First-principles data

DFT (r2SCAN) run on HfMn3PdRh3 [R3m, no. 160] finished: density = 10.43 g/cm³, cohesive energy = 5.21 eV/atom, states at Fermi level = 0.218 per eV per atom
DFT (r2SCAN) run on Be3Al2Si6O18 beryl finished: energy of formation = -3.08 eV/atom; vs lab value: formation enthalpy -9007 kJ/mol, or -3.2188 eV/atom (beryl, 298 K)
hybrid DFT (HSE06) run on Bi2KLiTe4 [R-3m, no. 166] finished: volume = 33.1 Å³/atom
DFT-PBE run on Ba(BF4)2 (barium tetrafluoroborate) [C2/m, no. 12] finished: volume = 13.5 Å³/atom; vs lab value: volume 12.61 Å³/atom (200 K, diffraction)
DFT (r2SCAN) run on PdRu2V [P63/mmc, no. 194] finished: volume = 14.0 Å³/atom
DFT (r2SCAN) run on Al2C2Gd3N2 [R-3m, no. 166] finished: net moment = 0.79 μB/atom
DFT (r2SCAN) run on CoI4K2 [I-42m, no. 121] finished: density = 2.62 g/cm³, energy above competing phases = 79 meV/atom, cohesive energy = 2.67 eV/atom
r²SCAN+rVV10 run on CrNb3S6 [P6322] finished: density = 4.98 g/cm³, energy above competing phases = -40 meV/atom, cohesive energy = 5.59 eV/atom, states at Fermi level = 0.12 per eV per atom